SrCaAlGa in F-43m by OFR2 -> atomic volume 26.7 A^3/atom
FeSi-type RuSi, (111) biaxial strain, ε = -1% by PET-MAD-S 1.6 (machine-learned potential) -> atomic volume 12.9 A^3/atom
Cu<sub>2</sub>Ga<sub>2</sub>Se<sub>3</sub>Te in C2 by r²SCAN -> atomic volume 23.1 A^3/atom
Al<sub>4</sub>P<sub>2</sub>AsSb in Amm2, (001) biaxial strain, ε = +1.5% by r²SCAN -> atomic volume 23.5 A^3/atom
WPt3 in Pmmm by EAM (force field) -> atomic volume 15.7 A^3/atom
SnSi<sub>7</sub> in P-4m2, (001) biaxial strain, ε = +2.4% by rSCAN -> atomic volume 22.3 A^3/atom
V<sub>3</sub>FeO<sub>6</sub> in R3 by BEEF-vdW -> atomic volume 10.2 A^3/atom
CaIn<sub>2</sub>Bi in C2/m by r²SCAN -> atomic volume 28.1 A^3/atom
Mn<sub>2</sub>CoSn in F-43m, (111) biaxial strain, ε = +2% by MS-PBEl -> atomic volume 15.2 A^3/atom
Cs<sub>2</sub>ZnF<sub>5</sub> in P4/mmm, (001) biaxial strain, ε = -1% by r²SCAN -> atomic volume 21.1 A^3/atom
TiCo<sub>2</sub>Ge in I4/mmm by r²SCAN -> atomic volume 12.2 A^3/atom
CV<sub>2</sub> in P-3m1, +2.4% uniaxial deformation along [11-20] by HISS -> atomic volume 10.3 A^3/atom [measured: unstrained CV2 (Pbcn): volume = 10.99 Å³/atom (diffraction)]
SnGe5N8 in F-43m, -0.8% biaxial strain in the (001) plane by GGA-PBEsol -> atomic volume 10.4 A^3/atom
Mg<sub>2</sub>Cd<sub>3</sub>SeTe<sub>4</sub> in R3m, (10-10) biaxial strain, ε = +2.4% by r²SCAN -> atomic volume 34.0 A^3/atom
Sr<sub>3</sub>PbO<sub>4</sub> in Amm2 by rVV10 -> atomic volume 17.7 A^3/atom
MgZrIrGa in F-43m by PET-OMat-S (machine-learned potential) -> atomic volume 16.7 A^3/atom
MoCu3 in Pmmm by r²SCAN+rVV10 -> atomic volume 12.5 A^3/atom
Rb<sub>2</sub>K<sub>2</sub>OBr<sub>2</sub> in I4/mmm by HSE -> atomic volume 34.0 A^3/atom
In<sub>3</sub>GaP<sub>3</sub>As in Pm by LDA -> atomic volume 24.0 A^3/atom
AuNO2F6 in P2/m, at 0.5 GPa by r²SCAN+D3(BJ) -> atomic volume 12.6 A^3/atom
Nb<sub>2</sub>CSi in Pmm2 by LDA -> atomic volume 13.9 A^3/atom
TiZr<sub>2</sub>Pt in Ama2 by HISS -> atomic volume 18.6 A^3/atom
Sn<sub>2</sub>TeSe<sub>2</sub>S<sub>4</sub> in C2 by HSE06+D3(BJ) -> atomic volume 23.3 A^3/atom
InSbS<sub>3</sub> in Pmn2<sub>1</sub> by PET-OMAD-S+D3(BJ) (machine-learned potential) -> atomic volume 22.1 A^3/atom
alpha-Ti by GGA-PBEsol -> atomic volume 16.7 A^3/atom [measured: volume = 17.64 Å³/atom (diffraction)]
Be<sub>2</sub>RuH<sub>6</sub> in Fm-3m by GGA-PBEsol -> atomic volume 5.9 A^3/atom
Rb4Li2BiSb in Amm2, -1.5% uniaxial strain along [001] by PET-OMat-S (machine-learned potential) -> atomic volume 41.3 A^3/atom
Mg2Si in Fm-3m, -1% biaxial strain in the (111) plane by PBEsol+D3(BJ) -> atomic volume 20.4 A^3/atom [measured: unstrained Mg2Si (Fm-3m): volume = 21.34 Å³/atom (diffraction)]
LaGaSe<sub>2</sub> in P2<sub>1</sub>, at a pressure of 1 GPa by GGA-PBEsol -> atomic volume 23.6 A^3/atom
AgTlGeF<sub>6</sub> in P312 by r²SCAN -> atomic volume 17.8 A^3/atom
CuCd<sub>2</sub>GaSe<sub>4</sub> in I-4, (110) biaxial strain, ε = -2.4% by r²SCAN -> atomic volume 24.4 A^3/atom
Cd<sub>3</sub>HgO<sub>4</sub> in Pm-3m by GGA-PBEsol -> atomic volume 13.2 A^3/atom